Simulation summary

## brannerite-type ZnV2O6 in #12
r2SCAN meta-GGA results
volume: 11 Å³ per atom
experimental value: ZnV2O6 (C2): volume = 11.07 Å³/atom (diffraction)

## tetragonal CsPt2Si2 in #139
r2SCAN meta-GGA results
volume: 25 Å³ per atom

## tetragonal ZnNiGeO4 in #91
r2SCAN+U results
volume: 10 Å³ per atom

## cubic Sr8Hf3Ge5O24 in #221
r2SCAN meta-GGA results
volume: 12 Å³ per atom

## hexagonal HeLu12N6 in #187
r2SCAN meta-GGA results
volume: 18 Å³ per atom

## hexagonal Pd3Pt3SiSb2 in #189
r2SCAN meta-GGA results
volume: 17 Å³ per atom

## AlS in P63/mmc
r2SCAN+D4 results
volume: 22 Å³ per atom

## rhombohedral BaSr2Be2O3TeSe in #146
HSE06 hybrid DFT results
volume: 23 Å³ per atom

## orthorhombic TiSnO4 in #60
r2SCAN meta-GGA results
volume: 11 Å³ per atom

## cubic SnGeClF3 in #198
r2SCAN+rVV10 results
volume: 19 Å³ per atom

## CaNb2Se4 in Pbcm
r2SCAN+rVV10 results
volume: 23 Å³ per atom

## tetragonal Pr8CoV3O16(AsO4)4 in #121
r2SCAN meta-GGA results
volume: 15 Å³ per atom

## Mg3ZnTe4 in I-42m
r2SCAN+rVV10 results
volume: 32 Å³ per atom

## PaO(BO3) in Amm2
r2SCAN+rVV10 results
volume: 15 Å³ per atom

## Ca3V12O29(BO3) in P1
HSE06 hybrid DFT results
volume: 14 Å³ per atom

## hexagonal Sc2Mg2Zr4Nb2Al9 in #187
r2SCAN meta-GGA results
volume: 18 Å³ per atom

## tetragonal Na8HgTe4 in #123
r2SCAN+rVV10 results
volume: 30 Å³ per atom

## rhombohedral KHf4Ta5C8Sb2 in #166
r2SCAN meta-GGA results
volume: 14 Å³ per atom

## YHfF7 in P21
r2SCAN meta-GGA results
volume: 15 Å³ per atom

## monoclinic Ga4Cr5Se12 in #10
r2SCAN+rVV10 results
volume: 22 Å³ per atom

## orthorhombic NaCd2Ta2N5 in #36
r2SCAN meta-GGA results
volume: 15 Å³ per atom

## hexagonal Sc3Ni2Si2I in #194
r2SCAN meta-GGA results
volume: 19 Å³ per atom

## beta-CuAlO2
HSE06 hybrid DFT results
volume: 11 Å³ per atom
experimental value: CuAlO2 (R-3m): volume = 10.04 Å³/atom (diffraction)

## monoclinic Ag2Ga2SeS3 in #5
r2SCAN+rVV10 results
volume: 22 Å³ per atom